Calculated properties

B0.133Al0.867N [P6_3mc, hexagonal], chemically disordered alloy / r2SCAN / cell volume per atom 9.8 Å³/atom
WFeB [I4/mcm, tetragonal], chemically disordered alloy / r2SCAN (remark: The cell didn't keep the structure that is given, since the atoms of one kind of site moved 0.18 Å together, so its values are those of a distorted form) / cell volume per atom 10.9 Å³/atom
Cr0.5Co1.5B [I4/mcm, tetragonal], chemically disordered alloy / r2SCAN / cell volume per atom 8.8 Å³/atom
SrZr0.875Hf0.125O3 [I4/mcm, tetragonal], chemically disordered alloy / r2SCAN (remark: The cell didn't keep the structure that is given, since the atoms of one kind of site moved 0.37 Å together, so its values are those of a distorted form) / cell volume per atom 13.9 Å³/atom
BrClFSm [R3m, rhombohedral] / r²SCAN+rVV10 / cell volume per atom 23.4 Å³/atom
Ta2RhS6 [C2/m] / r²SCAN+rVV10 / cell volume per atom 19.2 Å³/atom
CdNpCl6 [C2/m] / r²SCAN+rVV10 / cell volume per atom 27.4 Å³/atom
BF4Rb [Pnma, orthorhombic] / r2SCAN / cell volume per atom 15.1 Å³/atom; vs expt.: volume = 15.61 Å³/atom (diffraction)